Calculated properties

cubic Pb₇SnTe₈ [Fm3̄m, #225]
functional: PET-OMat-S (machine-learned potential)
mean atomic volume: 35 Å3/atom

tetragonal SrLi₂SiTe₄ [I4̄2m, #121], +2.4% biaxial strain parallel to (001)
functional: r2SCAN
mean atomic volume: 31 Å3/atom

trigonal IrPt₂Al₂ [P3̄m1, #164], at p = 10 GPa
functional: r2SCAN
mean atomic volume: 14 Å3/atom

tetragonal InP [P4₂/mnm, #136]
functional: r2SCAN
mean atomic volume: 27 Å3/atom
lab value: InP (F-43m): volume = 25.27 Å³/atom (diffraction)

orthorhombic InGaBSb₃ [Imm2, #44]
functional: r2SCAN
mean atomic volume: 27 Å3/atom

CaS3 [Aea2]
functional: vdW-DF3-opt2
mean atomic volume: 22 Å3/atom

hexagonal TeS [P6₃mc, #186]
functional: SCAN+rVV10
mean atomic volume: 38 Å3/atom

cubic NbRuNiAl [F4̄3m, #216]
functional: r2SCAN
mean atomic volume: 14 Å3/atom

tetragonal CaGeTe₂ [P4/mmm, #123]
functional: LDA
mean atomic volume: 28 Å3/atom

CsNaCdS2 [I-4m2]
functional: PET-OMAD-S (machine-learned potential)
mean atomic volume: 27 Å3/atom

rhombohedral Ga₃AlAs₃Sb [R3m, #160]
functional: r2SCAN
mean atomic volume: 24 Å3/atom

tetragonal LaAg₂GeSi [I4mm, #107], +2.4% biaxial strain parallel to (001)
functional: SevenNet-0 (machine-learned potential)
mean atomic volume: 21 Å3/atom

cristobalite-type PNO [I2₁2₁2₁, #24]
functional: PBEsol
mean atomic volume: 13 Å3/atom

3R-MoTe₂, at p = 1.5 GPa
functional: LDA
mean atomic volume: 23 Å3/atom
lab value: MoTe2 (P63/mmc) at ambient pressure: volume = 24.96 Å³/atom (diffraction)

orthorhombic Ca₃Pd₂ [Immm, #71]
functional: MS0
mean atomic volume: 26 Å3/atom

trigonal PbTiS₂Se₂ [P3m1, #156]
functional: r2SCAN+rVV10
mean atomic volume: 24 Å3/atom

hexagonal NbCuSn [P6₃/mmc, #194]
functional: HSE06
mean atomic volume: 17 Å3/atom

tetragonal Ga₄BAs₅ [I4̄m2, #119], uniaxial strain ε = +2% along [100]
functional: r2SCAN+D4
mean atomic volume: 21 Å3/atom

V2CO [I41/amd]
functional: SG4
mean atomic volume: 9 Å3/atom

rhombohedral Ca₂Ir₃As [R3̄m, #166]
functional: PBEsol
mean atomic volume: 17 Å3/atom

tetragonal Au₃AgNi₂ [P4/mmm, #123]
functional: EAM (force field)
mean atomic volume: 15 Å3/atom

monoclinic Sr₃N₂ [C2/m, #12]
functional: HSEsol
mean atomic volume: 21 Å3/atom

rhombohedral TiV₂C₂ [R3̄m, #166]
functional: r2SCAN
mean atomic volume: 11 Å3/atom

monoclinic BaPdTe₂O₆ [C2/c, #15]
functional: PBEsol
mean atomic volume: 18 Å3/atom